First-principles data

1. cubic VC, at 12 gigapascals: r²SCAN electronic density of states near the Fermi level (within about 0.2 eV) 0.519 states/eV per atom, mean magnitude of the group velocity on the Fermi surface 5.019 10⁵ m/s
2. ZrTi7N8 in C2/m, -0.5% biaxial strain in the (001) plane: GGA-PBEsol a-axis lattice constant 10.38 Å, unit-cell edge length b 5.998 Å, c 5.216 Å, ρ_calc 5.837 g/cc, mean nearest-neighbour distance 2.087 Å, shortest bond length from Zr to its first coordination sphere 2.180 Å
3. Cr2 Cu1 S4 in No. 227: MACE-MPA-0 (machine-learned potential) volume per atom 17 Å³ per atom [expt.: volume = 16.86 Å³/atom (diffraction)]
4. Pb2CdS3 in P-3m1: LDA directional harmonic mean hole mass ⟨1/mh*⟩⁻¹ 0.226 m_e